C10H8Cl3NOS (P-1): calculated and measured properties

Volume. Calculations give 12.03 Å³/atom with r2SCAN+rVV10. Experiment gives 12.88 Å³/atom (298 K, diffraction).